Computed values

We ran an optimally tuned hybrid with spin-orbit coupling on layered perovskite Sr2TiO4 (geometry optimized with r2SCAN) and found that its theoretical Eg (direct) is 4.20 eV. We ran DFT-HSE06 on rock salt CaSe [Fm-3m] and found that its average volume per atom is 26.2 Å³/atom. When Al [Fm-3m] is calculated with HSEsol, the a-axis length is 4.001 Å. In the lab, it shows a = 4.02 Å (fcc). We ran r2SCANh on NaCrSi2O6 [C2/c] and found that its a-axis length is 9.566 Å, its b is 8.691 Å, its cell length c is 5.269 Å and its lattice parameter β is 107.73 deg. Experimentally, NaCrSi2O6 (C2/c) has a = 9.579, b = 8.722, c = 5.267 Å (single crystal, 297 K, single-crystal X-ray diffraction, on the paper's own axes). We ran vdW-DF3-opt2 on AlB2-type YB2 [P6/mmm] and found that its average volume per atom is 12.0 Å³/atom. Experiment gives YB2 (P6/mmm) a volume of 11.98 Å³/atom (diffraction). When Ba2SmInSe5 [Cmc21] is calculated with PBE0 (remark: 4f levels left out), the theoretical Eg (direct) is 2.69 eV. When Ti4Ni2O [Fd-3m] is calculated with r2SCANh, the average volume per atom is 12.8 Å³/atom. In the lab, Ti4Ni2O (Fd-3m) shows a volume of 12.98 Å³/atom (diffraction). We ran SCAN on cubic BSb and found that its a-axis length is 5.248 Å. When zircon-type CeVO4 is calculated with DFT-PBEsol, the E_f is -3.00 eV atom⁻¹. When SrFe2As2 [I4/mmm] is calculated with BEEF-vdW, the average volume per atom is 19.7 Å³/atom. In experiments on SrFe2As2 (I4/mmm), the volume is 19.04 Å³/atom (diffraction). We ran optB86b-vdW on B2 PdAl and found that its a-axis length is 3.059 Å. As measured, it has a = 3.046 Å (CsCl type (B2), high-temperature form, X-ray diffraction). We ran r2SCAN+rVV10 on wurtz-stannite Cu2MgSiS4 and found that its a-axis length is 7.518 Å, its b is 6.379 Å and its cell length c is 6.153 Å. When it is measured, a = 7.563, b = 6.448, c = 6.179 Å (293 K, diffraction, on the paper's own axes). We ran r2SCAN+D3 on ilmenite-type MgTiO3 and found that its G_iso is 97.5 GPa, its isotropic Young's modulus is 249 GPa, its polycrystalline Poisson's ratio ν is 0.275, its elastic constant C11 is 352 GPa, its elastic constant C12 is 150 GPa and its elastic constant C13 is 95.6 GPa. We ran DFT-HSE06 on ZrSeS [P3m1] and found that its average volume per atom is 27.1 Å³/atom. When PrScO3 [Pnma] (on the r2SCAN structure) is calculated with B3LYP (remark: 4f levels left out), the theoretical Eg (direct) is 6.36 eV. As measured, PrScO3 (Pnma) has a band gap of 4.74 eV. When Na2CdSnS4 [C2] is calculated with MS2, the E_f is -0.86 eV atom⁻¹. We ran DFT-HSE06 on Sr2SnSe5 [P21212] and found that its a-axis length is 12.129 Å, its b is 16.726 Å and its cell length c is 8.733 Å. Experimentally, it has a = 12.057, b = 16.583, c = 8.639 Å (293 K, diffraction, on the paper's own axes). We ran HSEsol on alpha-Mg3Bi2 [P-3m1] and found that its average volume per atom is 27.2 Å³/atom. We ran B3LYP on α-NbO2 [I41/a] and found that its high-frequency dielectric constant ε∞ is 6.88. In experiments on it, the electronic permittivity is 7.2 (low-temperature phase (distorted rutile), in the basal plane, 298 K, IR reflectance oscillator fit). When L21 Ni2MnSn is calculated with optB86b-vdW, the average volume per atom is 13.6 Å³/atom. In experiments on it, the volume is 13.91 Å³/atom (diffraction). When orthorhombic ZnSb [Pbca] is calculated with DFT (LDA), the G_iso is 34.9 GPa, the isotropic Young's modulus is 88.0 GPa, the polycrystalline Poisson's ratio ν is 0.263, the elastic constant C11 is 108 GPa, the elastic constant C12 is 37.6 GPa and the elastic constant C13 is 38.7 GPa. As measured, it has a shear modulus of 32.2 GPa (at 300 K, from ultrasonic elastic constants), a Young's modulus of 80.6 GPa (single crystal, 300 K, Hill average of ultrasonic elastic constants) and a Poisson's ratio of 0.253 (single crystal, 300 K, Hill average of ultrasonic elastic constants). We ran revPBE+D3 on jadarite (NaLiHSiB3O8) and found that its theoretical Eg (direct) is 5.63 eV. We ran vdW-DF3-opt2 on β-MnS [F-43m] and found that its E_f is -0.63 eV atom⁻¹. Measurements on it find a formation enthalpy of -47.6 kcal/mol (β, sphalerite, 298 K). When CsTi3Bi5 [P6/mmm] is calculated with revPBE+D3, the E_f is -0.26 eV atom⁻¹. When pretulite (ScPO4) is calculated with optB86b-vdW, the average volume per atom is 10.6 Å³/atom. Experimentally, it has a volume of 10.50 Å³/atom (diffraction). When CeRu2Si2 [I4/mmm] is calculated with revPBE+D3, the a-axis length is 4.140 Å and the cell length c is 9.513 Å. Experiment gives CeRu2Si2 (I4/mmm) a = 4.185, c = 9.794 Å (diffraction). We ran DFT-HSE06 on spinel CuRh2S4 [Fd-3m] and found that its average volume per atom is 16.8 Å³/atom. Experimentally, CuRh2S4 (Fd-3m) has a volume of 16.76 Å³/atom (diffraction). When CaC2-type BaC2 is calculated with DFT-HSE06, the theoretical Eg is 2.86 eV. When Cs2MgGe3Se8 [P212121] is calculated with PBE0, the E_f is -0.84 eV atom⁻¹. We ran AM05 on LaIn3 [Pm-3m] and found that its a-axis length is 4.706 Å. Measurements on it find a = 4.739 Å. We ran rVV10 on ZrAu2 [I4/mmm] and found that its m_spin(Zr) is 0.11 μB. When CaC2-type LuC2 [I4/mmm] is calculated with vdW-DF2, the a-axis length is 3.675 Å and the cell length c is 6.123 Å. In the lab, it shows a = 3.563, c = 5.964 Å (CaC2 type, 297 K, neutron diffraction).